When CaCu2Sn intermetallic (space group R-3m) is calculated with PET-MAD-S 1.6 (machine-learned potential), the volume is 20.9 Å³ per atom. When ordered InP0.6As0.2Sb0.2 (space group R3m) is calculated with PET-MAD-S 1.6 (machine-learned potential), the volume is 27.9 Å³ per atom. In the lab, B6C (Cmcm) shows a volume of 8.21 Å³/atom (diffraction). We ran PET-OMat-S (machine-learned potential) on B6C (space group R-3m) and found that its volume is 7.8 Å³ per atom. We ran rVV10 on the zirconium tungsten sulfide ZrWS4 (space group P-6m2) and found that its volume is 20.4 Å³ per atom. When CaAgSb (Pnma) is measured, the volume is 24.75 Å³/atom (diffraction). We ran vdW-DF-cx on the calcium silver antimonide CaAgSb (space group F-43m) and found that its volume is 25.5 Å³ per atom. When the cesium potassium silver hydride CsK2Ag2H5 (space group C2/m) is calculated with HSE, the volume is 19.8 Å³ per atom. We ran r2SCAN+D3(BJ) on Nb3W2Mo intermetallic (space group Amm2) and found that its volume is 16.5 Å³ per atom. When ordered Cd0.25Hg0.5Zn0.25Te (space group P-4m2) is calculated with GGA-PBEsol, the volume is 32.8 Å³ per atom. When SrAsH (space group P21/m) is calculated with GGA-PBEsol, the volume is 21.4 Å³ per atom. We ran r²SCAN on Mg2Y2HgAu3 (space group I4mm) and found that its volume is 20.9 Å³ per atom. When MgLiN3O6 (space group R3m) is calculated with GGA-PBEsol, the volume is 11.3 Å³ per atom. We ran GGA-PBEsol on SrCa2Cu intermetallic (space group P4mm) and found that its volume is 32.5 Å³ per atom. We ran PET-OMat-S+D3(BJ) (machine-learned potential) on ordered GaInTe2.5Se0.5 (space group Cm) and found that its volume is 30.5 Å³ per atom. When Sr2Ba2P2O (space group I4/mmm) is calculated with r²SCAN, the volume is 28.6 Å³ per atom. We ran r2SCAN+rVV10 on TiCoZn intermetallic (space group Cmcm) and found that its volume is 13.1 Å³ per atom. When the silver copper thallium sulfide AgCuTl2S4 (space group I-42m) is calculated with GGA-PBEsol, the volume is 23.3 Å³ per atom.